DFT results

| Crystal | Space group | Case | experiment | Theory | Remark | Result |
|---|---|---|---|---|---|---|
| Co2SrO4 | Pnma | - | - | DFT-r2SCAN | the magnetic order is undecided | magnetic moment 0.00 μB/atom |
| CaGeN2 | I-42d | - | - | DFT-r2SCAN | - | density 4.42 g/cm³; energy above competing phases 9 meV/atom |
| W2B3 | Pnma | - | - | DFT-r2SCAN | - | volume 9.7 Å³/atom |
| (CH4)8(CS2) | C2 | - | - | r2SCAN+rVV10 | - | formation energy -0.22 eV/atom |
| WEuO4 | I4_1/a | - | bulk modulus 65 GPa (powder, equation of state fitted to measured pressure-volume data) | DFT-r2SCAN | - | bulk modulus 76 GPa |
| Ga2Zn6O9 | P-31m | - | - | DFT-r2SCAN | - | binding energy of a hydrogen-like donor 6.5 meV; orbital radius of a hydrogen-like donor 45.0 Å; static permittivity that screens a point charge 24.6 |
| CdGe11Se12 | Pmc2_1 | - | - | DFT-HSE06 | - | calculated band gap 0.48 eV |
| Li7Cu(SO4)4·4H2O | P1 | - | - | DFT-r2SCAN | - | bulk modulus 29 GPa |
| Co3ThSi2 | P6/mmm | - | - | DFT-r2SCAN | - | volume 14.1 Å³/atom |
| Au3CuTi4 | Pmmn | - | - | DFT-r2SCAN | - | volume 16.2 Å³/atom |
| Hf2Te | I4/mmm | - | - | DFT-r2SCAN | - | magnetic moment 0.00 μB/atom |
| HgO | P3121 | - | - | DFT-HSE06 | - | magnetic moment 0.00 μB/atom |
| NiSr6Ba23O30 | P1 | - | - | PBE0 | - | formation energy -2.56 eV/atom |
| Ir2Ru6Pr3CsSi6As2 | P-4m2 | - | - | DFT-r2SCAN | - | density 8.03 g/cm³; states at Fermi level 0.364 per eV per atom |
| ordered NaCuMg0.5Zn0.5Te2 | Pm | - | - | HSE06 with spin-orbit coupling | - | excess of the least direct gap over the band gap by HSE06 with spin-orbit coupling 0.00 eV; narrowing of HSE06's band gap by spin-orbit coupling 0.17 eV |
| Sr2Zr3N5 | R-3m | - | - | DFT-r2SCAN | - | magnetic moment 0.00 μB/atom |
| InSc15Fe7PbS32 | Cm | - | - | DFT-r2SCAN | the magnetic order is undecided | magnetic moment 0.07 μB/atom |
| Ca15PoS14 | Immm | - | - | DFT-r2SCAN | - | magnetic moment 0.00 μB/atom |
| Ga16Hg5Ge3As24 | Pmm2 | slab: large | - | DFT-r2SCAN | - | adsorption energy of H by r2SCAN -0.57 eV |
| FeCoAs4 | P2/m | (110) surface, slab: large | - | RPBE | - | adsorption energy of H by RPBE -0.05 eV; adsorption energy of Cl by RPBE -0.32 eV; adsorption energy of H less that of Cl by RPBE 0.26 eV |
| Al8HfC7(10-17) | R-3m | - | - | DFT-r2SCAN | may be polar | surface energy 2.06 J/m2 |
| Pd7Na | P6_3/mmc | - | - | DFT-r2SCAN | - | formation energy -0.04 eV/atom |
| K11Pt4H4S8O24Br2Cl7 | P1 | - | - | DFT-r2SCAN | - | formation energy -1.53 eV/atom |
| Sr2GaV2O9 | P21/m | - | - | r2SCAN+U | - | bulk modulus 66 GPa |
| Sn7Ga15ScNiO40(010) | Pm | spin-paired calculation | - | DFT-r2SCAN | may be polar | surface energy 1.16 J/m2 |
| WZnBa2O6 | Fm-3m | - | - | DFT-r2SCAN | - | formation energy -2.71 eV/atom |
| SnThYBaNS | P4/nmm | - | - | r2SCAN+rVV10 | - | bulk modulus 66 GPa |
| RuCoBa2O6 | P6_3/mmc | - | - | DFT-r2SCAN | - | magnetic moment 0.00 μB/atom |
| ScAlZr2N2 | P63/mmc | - | - | DFT-r2SCAN | - | shear modulus 121 GPa; Young's modulus 291 GPa |
| V2Co2O7 | P2_1/c | - | - | DFT-r2SCAN | - | density 4.37 g/cm³; energy above competing phases -8 meV/atom; cohesive energy 5.60 eV/atom |
| Na2Ba4O10 | C2/m | - | - | DFT-r2SCAN | - | magnetic moment 0.00 μB/atom |
| Na2NbAsO6 | Ima2 | - | - | DFT-r2SCAN | - | density 4.10 g/cm³; energy above competing phases 122 meV/atom; cohesive energy 4.94 eV/atom |